Q: What does PBEsol give for SrAu3Si2 (space group C2/m)?
A: The mean atomic volume is 19.6 A^3/atom.

Q: What does r2SCAN give for the (11-20) BaTlAs surface (space group P3m1) (t_film = 6.9 Å)?
A: The surface energy is 0.48 J/m².

Q: What does LDA give for the point defect Sn_Pb in PbO2 (space group Pnma) (site fraction 1/8) (remark: doubtful: it includes the strain energy of another functional's geometry)?
A: The ΔE_sub is -2.14 eV.

Q: What does r2SCAN give for the point defect V_W× in WCo2Pt (space group I-4m2) (simulation box of 36 atoms)?
A: The avg. 1NN radial relaxation around the defect (+ outward, − inward) is -0.006 Å and the max. displacement of host atoms is 0.035 Å.

Q: What does HSE06 give for the (001) Ni3Si4 surface (space group C2/m) (t_film = 9.0 Å) (remark: doubtful: it includes the strain energy of another functional's geometry)?
A: The surface energy is 1.54 J/m².

Q: What does PBEsol give for the (001) TiAu2Zn2 surface (space group Cmcm) (t_film = 8.6 Å)?
A: The electronic DOS in a window of about ±0.2 eV centered on the Fermi energy is 0.628 states/eV per atom.

In experiments on Fe2B (I4/mcm), the ordered moment is 1.9 μB (tetragonal CuAl2-type, for Fe).
Task: estimate the r2SCAN+rVV10 result for CuAl2-type Fe2B.
Answer: electronic DOS in a window of about ±0.4 eV centered on the Fermi energy 0.465 states/eV per atom, spin polarization ratio near the Fermi energy -43.19 % and max. atomic spin moment m_s 2.479 μB

Q: What does r2SCAN+D3(BJ) give for the point defect Pt_V× in a sheet of PtV2Te6 (simulation box of 27 atoms)?
A: The electronic DOS in a window of about ±0.4 eV centered on the Fermi energy is 0.318 states/eV per atom, the spin polarization ratio near the Fermi energy is 34.55 % and the max. atomic spin moment m_s is 1.836 μB.

Task: estimate the r2SCAN result for the point defect Ru_Fe in Fe3Ge (space group Pm-3m) (site fraction 1/24).
Answer: lattice constant a 3.674 Å, ⟨d⟩ from the doped site to its 12 NNs 2.625 Å and ΔV/V (per-atom volumes) 0.683 %

Task: estimate the MACE-MPA-0 (machine-learned potential) result for the point defect O_i× in SrScAgSeTe2 (space group Cmcm) (pure-element reservoirs, 36-atom supercell).
Answer: ΔE_f -1.91 eV

Task: estimate the PBEsol result for the point defect Hg_Au in AuAg3 (space group I4/mmm) (site fraction 1/8).
Answer: electronic DOS in a window of about ±0.4 eV centered on the Fermi energy 0.268 states/eV per atom

Task: estimate the r2SCAN+D3(BJ)+SOC result for the point defect Sn_Hf× (next to 3 S and 3 Se) in Hf2SnS4Se2 (space group P3m1) (pure-element reservoirs, 36-atom supercell) (remark: doubtful: it includes the strain energy of another functional's geometry).
Answer: ΔE_f 4.13 eV

Q: What does r2SCAN+rVV10 give for the point defect Cl_O (4-fold site) in MgCuVO4 (space group Cmcm) (site fraction 1/16)?
A: The ΔE_sub is 2.68 eV.

Q: What does PET-OMat-S (machine-learned potential) give for Sc5HfN6 (space group C2/m)?
A: The lowest optical phonon frequency at Γ (imaginary shown as negative) is 168.6 cm-1.

Q: What does DD-r2SCANH give for LaCoN3 (space group C2/m)?
A: The theoretical largest energy gap near the Fermi level is 1.347 eV and the theoretical energy separation between the highest filled and lowest empty states is 1.347 eV.

Q: What does r2SCAN give for ZnLuGaSeTe3 (space group P1)?
A: The theoretical bandgap energy is 1.02 eV.

Task: estimate the r2SCAN result for the point defect Al_Ni (site 3 of 3) in VPd4Ni3Ge4 (space group P-4m2) (site fraction 1/12) (remark: doubtful).
Answer: total spin magnetic moment of the cell 9.438 μB

Q: What does HSE06 give for the (010) MgPdF4 surface (space group Cmmm) (t_film = 10.0 Å)?
A: The theoretical bandgap energy is 0.00 eV.

Task: estimate the B3LYP result for the point defect Te_Cd× (next to 2 Se and 2 Te) in Cd2Hg2SeTe3 (space group Amm2) (simulation box of 32 atoms).
Answer: theoretical largest energy gap near the Fermi level 0.996 eV, theoretical energy separation between the highest filled and lowest empty states 0.996 eV, total spin magnetic moment of the cell 1.998 μB and max. atomic spin moment m_s 0.831 μB

Q: What does HSEsol give for the (001) Rh2Si surface (space group Pnma) (t_film = 11.1 Å)?
A: The electronic DOS in a window of about ±0.2 eV centered on the Fermi energy is 0.436 states/eV per atom.

Q: What does r2SCAN give for the point defect Zr_Pd× in ZrIrPdAl (space group F-43m) (simulation box of 32 atoms)?
A: The avg. 1NN radial relaxation around the defect (+ outward, − inward) is 0.065 Å and the max. displacement of host atoms is 0.077 Å.

Q: What does SevenNet-l3i5 (machine-learned potential) give for the point defect V_Pt× in WPt12 (space group Im-3) (26-atom host supercell, W-rich regime)?
A: The ΔE_f is 0.97 eV.

Q: What does MGGAC give for the (110) surface of NaO2 (space group Pa-3) (7.7 Å film)?
A: The theoretical smallest valence-to-conduction band gap at the same k-point is 1.223 eV.

Q: What does r2SCAN give for the point defect Mg_i× in LiMgBN2 (space group I-4m2) (simulation box of 45 atoms)?
A: The max. displacement of host atoms is 3.394 Å.